We ran SevenNet-0 (machine-learned potential) on epsilon-iron monosilicide and found that its lowest optical phonon at the zone centre (negative if imaginary) is 118.2 cm⁻¹. We ran SevenNet-l3i5 (machine-learned potential) on Al4SnMgO8 [F-43m] and found that its lowest optical phonon at the zone centre (negative if imaginary) is 153.6 cm⁻¹. When PtV6Si [Pm-3] (-2.25% biaxial strain in the (001) plane, other dimensions held) is calculated with DFT (PBE), the lowest optical phonon at the zone centre (negative if imaginary) is 88.68 cm⁻¹. We ran MACE-MPA-0+D3(BJ) (machine-learned potential) on GeSiO4 [Cmmm] and found that its lowest optical phonon at the zone centre (negative if imaginary) is 187.1 cm⁻¹. When MgGe2ZrO5 [P3m1] (+1.5% biaxial strain in the (0001) plane) is calculated with r2SCAN+rVV10, the lowest optical phonon at the zone centre (negative if imaginary) is 17.64 cm⁻¹. When chalcopyrite CGSe (at 2 GPa) is calculated with PET-OMat-S (machine-learned potential), the lowest optical phonon at the zone centre (negative if imaginary) is 56.39 cm⁻¹. When SrTiO3 (strontium titanium trioxide) [Amm2] (-1% biaxial strain in the (010) plane) is calculated with DFT (PBE), the lowest optical phonon at the zone centre (negative if imaginary) is 92.88 cm⁻¹, the mean electronic relative permittivity is 5.989 and the long-wavelength refractive index (mean over directions) is 2.447. In experiments on unstrained SrTiO3 (Pm-3m), the electronic permittivity is 6.2 (square of refractive index). In experiments on unstrained SrTiO3 (cubic, Pm-3m), the refractive index is 2.38 (at 656.3 nm). We ran MACE-MPA-0 (machine-learned potential) on ScInO3 [P63/mmc] and found that its lowest optical phonon at the zone centre (negative if imaginary) is 67.31 cm⁻¹. We ran DFT (PBEsol) on NaSbF6 (sodium antimony hexafluoride) [Fm-3m] and found that its lowest optical phonon at the zone centre (negative if imaginary) is -26.38 cm⁻¹, its mean electronic relative permittivity is 1.744, its long-wavelength refractive index (mean over directions) is 1.321 and its birefringence (extraordinary less ordinary index) is 0.000. When hexagonal mercury monoxide is calculated with PBE+D3(BJ), the lowest optical phonon at the zone centre (negative if imaginary) is 37.82 cm⁻¹ and the mean electronic relative permittivity is 6.180. When Ti3WSi4 [Pmm2] is calculated with PET-MAD-S 1.6 (machine-learned potential), the lowest optical phonon at the zone centre (negative if imaginary) is 72.04 cm⁻¹. We ran SevenNet-l3i5+D3(BJ) (machine-learned potential) on KNbS3 [R3m] and found that its lowest optical phonon at the zone centre (negative if imaginary) is 54.71 cm⁻¹. We ran DFT (PBE) on a two-dimensional structure of SnS2 (stannic sulfide) and found that its lowest optical phonon at the zone centre (negative if imaginary) is 188.4 cm⁻¹. We ran PET-OMat-S (machine-learned potential) on Zr5SnN8 [F-43m] and found that its lowest optical phonon at the zone centre (negative if imaginary) is 75.05 cm⁻¹. When α′-InAg3 [Pm-3m] (at 5 GPa) is calculated with CHGNet 0.3.0 (machine-learned potential), the lowest optical phonon at the zone centre (negative if imaginary) is 80.90 cm⁻¹. When ZnCdSe2 [R3m] is calculated with DFT (PBEsol), the lowest optical phonon at the zone centre (negative if imaginary) is 39.95 cm⁻¹. We ran DFT (PBEsol) on AlGaInSb3 [Imm2] (+2% biaxial strain in the (100) plane) and found that its lowest optical phonon at the zone centre (negative if imaginary) is 43.04 cm⁻¹. When VWN2 [P-3m1] (on the lattice of CrWN2) is calculated with DFT (PBEsol), the lowest optical phonon at the zone centre (negative if imaginary) is 223.2 cm⁻¹. We ran DFT (PBE) on zinc-blende cadmium monosulfide [F-43m] (+1% uniaxial strain along [111]) and found that its lowest optical phonon at the zone centre (negative if imaginary) is 215.6 cm⁻¹. When GaAs (gallium monoarsenide) (-0.75% biaxial strain in the (110) plane) is calculated with DFT (PBE), the lowest optical phonon at the zone centre (negative if imaginary) is 254.0 cm⁻¹. We ran PET-OMat-S (machine-learned potential) on Hg3CdMg2O6 [P3m1] and found that its lowest optical phonon at the zone centre (negative if imaginary) is -114.3 cm⁻¹. When GaInN2 [Cm] is calculated with r2SCAN meta-GGA, the lowest optical phonon at the zone centre (negative if imaginary) is 90.56 cm⁻¹. We ran DFT (PBEsol) on K2PdCl4 (potassium chloropalladite) [P4/mmm] (+0.75% biaxial strain in the (001) plane) and found that its lowest optical phonon at the zone centre (negative if imaginary) is 75.72 cm⁻¹. When t-zirconium(IV) oxide is calculated with SevenNet-l3i5 (machine-learned potential), the lowest optical phonon at the zone centre (negative if imaginary) is 61.71 cm⁻¹. We ran DFT (PBEsol) on wurtzite aluminium arsenide [P63mc] (+3% shear strain between [0001] and [11-20]) and found that its lowest optical phonon at the zone centre (negative if imaginary) is 66.96 cm⁻¹ and its mean electronic relative permittivity is 9.605. Measurements on unstrained AlAs (F-43m) find an electronic permittivity of 8.16. When NaLi2As [Fm-3m] is calculated with DFT-LDA, the lowest optical phonon at the zone centre (negative if imaginary) is 161.7 cm⁻¹. We ran DFT (PBEsol) on Pb2ZrTiO6 (lead zirconate titanate 50/50) [Pmm2] and found that its lowest optical phonon at the zone centre (negative if imaginary) is 16.09 cm⁻¹. When Nb3Ta4C7 [R-3m] is calculated with PET-MAD-S 1.6 (machine-learned potential), the lowest optical phonon at the zone centre (negative if imaginary) is 62.19 cm⁻¹. When Ge5C [P-62m] is calculated with DFT-LDA, the lowest optical phonon at the zone centre (negative if imaginary) is 63.22 cm⁻¹. We ran revPBE on Sn2Ag [Fm-3m] and found that its lowest optical phonon at the zone centre (negative if imaginary) is 85.82 cm⁻¹. When Ge3C [P-4m2] is calculated with PET-OMAD-S (machine-learned potential), the lowest optical phonon at the zone centre (negative if imaginary) is 118.4 cm⁻¹. When SrSiN2 [P4/nmm] is calculated with optB88-vdW, the lowest optical phonon at the zone centre (negative if imaginary) is 77.63 cm⁻¹.